DFT-PBE gives TiTaGe<sub>2</sub> in Pmm2 a near-Fermi-level density of states (DOS, window half-width ≈ 0.2 eV) of 0.445 states/eV per atom and an average electron speed at the Fermi level of 6.114 10⁵ m/s. mBJ gives TaSbO<sub>5</sub> in Cmcm a computed energy band gap of 3.16 eV. DFT-PBEsol predicts that Zn<sub>5</sub>S<sub>3</sub>Se<sub>2</sub> in R3m (under 3 GPa pressure) has an atomic volume of 19.7 A^3/atom. PBE+D3(BJ) gives TiSSe in P3m1 (lattice parameters set to HfSSe values) an elastic modulus C<sub>44</sub> of 8.78 GPa. PET-MAD-S 1.6 (machine-learned potential) gives cubic rhenium trioxide a lowest ω<sub>opt</sub>(Γ) (< 0 if imaginary) of 346.9 cm⁻¹. PW91 predicts that RuCoNiAl<sub>6</sub> in Imm2 has a near-Fermi-level density of states (DOS, window half-width ≈ 0.2 eV) of 0.552 states/eV per atom. HSEsol gives HfWO<sub>5</sub> in Pmc2<sub>1</sub> a computed lowest direct bandgap of 3.688 eV. MACE-MPA-0 (machine-learned potential) gives CsVO<sub>2</sub> in P4/mmm (remark: not the ground state) an elastic modulus C<sub>44</sub> of 25.42 GPa, a Poisson's ratio (Voigt–Reuss–Hill average) of 0.348, a polycrystalline longitudinal sound velocity of 4.121 km/s, a v<sub>t</sub> (polycrystal) of 1.989 km/s and a θ<sub>D</sub> from elastic constants of 250.4 K. DFT (r2SCAN) predicts that Co2RhNiP2 in P-62m (at 5 GPa) has a computed energy band gap of 0.00 eV. PET-OMat-S (machine-learned potential) gives RuCoNi<sub>2</sub>Si<sub>8</sub> in P2/m ((001) in-plane biaxial strain of -3%) an atomic volume of 13.4 A^3/atom. DFT (r2SCAN) predicts that rutile TaO2 in P42/mnm has a near-Fermi-level density of states (DOS, window half-width ≈ 0.2 eV) of 0.383 states/eV per atom. DFT (r2SCAN) predicts that Sc<sub>2</sub>HfO<sub>5</sub> in Cmc2<sub>1</sub> (uniaxial strain ε = -3.6% along [100]) (remark: doubtful) has a hole effective mass (harmonic mean over directions) of 1.242 m₀. DFT (r2SCAN) predicts that SnSi<sub>4</sub>C<sub>5</sub> in I-4m2 (+3.38% [110]/[001] shear strain) has a conduction-band effective mass of 0.30 m₀. DFT (r2SCAN) predicts that HgZn<sub>3</sub>Se<sub>2</sub>Te<sub>2</sub> in Pmm2 (+1% biaxial (001) strain at constant perpendicular cell length) has a ⟨d<sub>NN</sub>⟩ of 2.572 Å, a d<sub>min</sub>(Hg–first shell) of 2.699 Å and a first-shell Hg bond distance (max.) of 2.813 Å. DFT-PBEsol gives Au2GaAl3 in Pmmm (at 3 GPa) (remark: doubtful: it relaxed to a cell whose proportions differ from the given one's by over 8%) a near-Fermi-level density of states (DOS, window half-width ≈ 0.2 eV) of 0.332 states/eV per atom. CHGNet 0.3.0 (machine-learned potential) predicts that beta-silicon nitride (uniaxial strain ε = +1.2% along [1-100]) has an atomic volume of 10.7 A^3/atom. In the lab, unstrained Si3N4 (P63/m) shows a volume of 10.39 Å³/atom (200 K, diffraction). DFT-PBEsol predicts that NbMoRuCo in Pmmm (+2.4% biaxial (001) strain at constant perpendicular cell length) has a computed energy band gap of 0.00 eV. LDA (VWN) gives RuPt in R-3m a near-Fermi-level density of states (DOS, window half-width ≈ 0.2 eV) of 1.418 states/eV per atom and an average electron speed at the Fermi level of 4.338 10⁵ m/s. DFT-PBEsol predicts that bcc gold has a crystallographic density D<sub>x</sub> of 19.17 g/cm^3, a ⟨d<sub>NN</sub>⟩ of 2.809 Å, a cell length a of 3.243 Å and a mean distance d<sub>avg</sub> of the 8 nearest atoms from the Au site of 2.809 Å. In experiments on Au (Fm-3m), the density is 19.32 g/cm³ (cast). DFT-PBE predicts that MnFeCo<sub>3</sub>Ni<sub>3</sub> in P-4m2 ((001) in-plane biaxial strain of +1%) has an atomic volume of 11.2 A^3/atom. DFT (LDA) gives WPBr in P-6m2 (lattice parameters set to WPCl values) a near-Fermi-level density of states (DOS, window half-width ≈ 0.2 eV) of 0.740 states/eV per atom. DFT-PBEsol predicts that 4H-germanium (remark: without LO-TO splitting) has a highest phonon wavenumber at q = 0 (without LO–TO splitting) of 280 cm⁻¹. Experiment gives Ge (diamond cubic, Fd-3m) a highest zone-centre phonon of 300.5 cm⁻¹ (300 K, micro-Raman spectroscopy). SevenNet-l3i5 (machine-learned potential) gives VMn<sub>3</sub>N in Pm-3m a bulk modulus of 153 GPa. DFT-PBEsol predicts that MoRh in R-3m ((0001) in-plane biaxial strain of +1%) (remark: without LO-TO splitting) has a highest phonon wavenumber at q = 0 (without LO–TO splitting) of 179 cm⁻¹.